First-principles data

Formula  Symmetry  System  Functional  Result  observed
orthorhombic AgLi₂Sb  Cmcm  -  DFT (PBE)  lattice constant a 8.091 Å; lattice constant b 7.386 Å; lattice constant c 5.544 Å; density 4.881 g/cm³; mean distance to the nearest neighbour 2.786 Å  -
Pt2TaSi  Pmc21  -0.75% uniaxial strain along [001]  DFT (PBE)  lattice constant a 4.499 Å; lattice constant b 5.075 Å; lattice constant c 5.565 Å; density 15.66 g/cm³; mean distance to the nearest neighbour 2.535 Å; shortest distance from Pt to its first shell of neighbours 2.460 Å  -
monoclinic CoMn₆LaO₁₂  C2/m  -  PBE+U  lattice constant a 10.73 Å; lattice constant b 7.436 Å; lattice constant c 7.597 Å; β of the conventional cell 134.8 °  -
GaAl2  P-3m1  -  DFT (PBE)  lattice constant a 2.878 Å; lattice constant c 7.154 Å; density 4.003 g/cm³; mean distance to the nearest neighbour 2.878 Å  -
orthorhombic SnGa  Imm2  -  DFT (PBE)  lattice constant a 5.478 Å; lattice constant b 16.68 Å; lattice constant c 3.138 Å; density 6.546 g/cm³; mean distance to the nearest neighbour 2.841 Å; shortest distance from Ga to its first shell of neighbours 2.731 Å  -
orthorhombic Ta₃Zr₂HfN₆  Pmm2  -  DFT (PBE)  lattice constant a 3.172 Å; lattice constant b 4.492 Å; lattice constant c 9.561 Å; density 12.04 g/cm³; mean distance to the nearest neighbour 2.227 Å; shortest distance from Ta to its first shell of neighbours 2.187 Å  -
stannite copper cadmium tin sulfide  I4̄2m  (001)-plane biaxial strain: -2.4%  r2SCAN meta-GGA  lattice constant a 5.451 Å; lattice constant c 11.23 Å; density 4.843 g/cm³; mean distance to the nearest neighbour 2.342 Å; shortest distance from Sn to its first shell of neighbours 2.432 Å; longest distance from Sn to its first shell of neighbours 2.432 Å  unstrained Cu2CdSnS4 (I-42m): a = 5.586 Å (298 K); unstrained Cu2CdSnS4 (stannite, I-42m): density 4.778 g/cm³ (300 K, X-ray)
hexagonal lithium antimonide  -  1.5 GPa  DFT (PBEsol)  lattice constant a 4.576 Å; lattice constant c 8.117 Å; density 3.217 g/cm³; mean distance to the nearest neighbour 2.636 Å; shortest distance from Li to its first shell of neighbours 2.629 Å; longest distance from Li to its first shell of neighbours 3.004 Å  Li3Sb (hexagonal Na3As (D0_18) type, P63/mmc) at ambient pressure: a = 4.71, c = 8.326 Å (high-temperature modification); Li3Sb (α, P63/mmc) at ambient pressure: density 2.98 g/cm³ (from unit cell)
Ni₂PClBr₂  -  freestanding sheet, -1.5% in-plane uniaxial strain perpendicular to the shortest lattice vector  DFT (PBEsol)  lattice constant a 3.451 Å; lattice constant b 4.581 Å; mean distance to the nearest neighbour 2.318 Å; height between the outermost atoms 5.256 Å; shortest distance from Br to its first shell of neighbours 2.380 Å; longest distance from Br to its first shell of neighbours 2.406 Å  -
rhombohedral Bi₂Te₃ (bismuth telluride)  R3̄m  (0001)-plane biaxial strain: +2%  PBE+D3(BJ)  lattice constant a 4.466 Å; lattice constant c 29.53 Å; density 7.822 g/cm³; mean distance to the nearest neighbour 3.117 Å; shortest distance from Te to its first shell of neighbours 3.084 Å; longest distance from Te to its first shell of neighbours 3.252 Å  unstrained Bi2Te3 (R-3m): a = 4.383, c = 30.487 Å (293 K, maximum-melting composition, slightly Bi-rich); unstrained Bi2Te3 (tellurobismuthite, R-3m): density 7.74 g/cm³
hexagonal NbTa₂N₃  P6̄2m  -  DFT (PBEsol)  lattice constant a 5.183 Å; lattice constant c 2.890 Å; density 12.27 g/cm³; mean distance to the nearest neighbour 2.082 Å; shortest distance from Ta to its first shell of neighbours 2.150 Å; longest distance from Ta to its first shell of neighbours 2.150 Å  -
Cu2FeSnS4  Fmm2  -1.5% biaxial strain in the (001) plane  DFT (PBE)  lattice constant a 7.613 Å; lattice constant b 7.620 Å; lattice constant c 10.94 Å; density 4.501 g/cm³; mean distance to the nearest neighbour 2.313 Å; shortest distance from Fe to its first shell of neighbours 2.280 Å  unstrained Cu2FeSnS4 (stannite, I-42m): density 4.4 g/cm³ (mineral specific gravity)
trigonal GaIn₃Te₂Se₂  P3m1  -  PBE+D3(BJ)  lattice constant a 4.119 Å; lattice constant c 16.92 Å; density 5.526 g/cm³; mean distance to the nearest neighbour 2.709 Å; shortest distance from Se to its first shell of neighbours 2.588 Å; longest distance from Se to its first shell of neighbours 2.680 Å  -
Sr2HfTiO6  Pmm2  -  DFT (PBEsol)  lattice constant a 4.009 Å; lattice constant b 7.928 Å; lattice constant c 4.079 Å; density 6.374 g/cm³; mean distance to the nearest neighbour 2.078 Å  -
trigonal MoTi₂N₃  P3̄m1  -  DFT (PBEsol)  lattice constant a 2.955 Å; lattice constant c 7.493 Å; density 6.847 g/cm³; mean distance to the nearest neighbour 2.103 Å; shortest distance from N to its first shell of neighbours 2.086 Å; longest distance from N to its first shell of neighbours 2.160 Å  -
orthorhombic Na₂FeO₄ (sodium ferrate)  Cmcm  magnetic ordering: ferromagnetic  DFT (PBE)  lattice constant a 5.899 Å; lattice constant b 9.352 Å; lattice constant c 7.222 Å; density 2.764 g/cm³; mean distance to the nearest neighbour 1.865 Å  Na2FeO4 (Cmcm): a = 5.675, b = 9.349, c = 7.16 Å (powder, diffraction cell quoted from ICSD 50478, on the paper's own axes)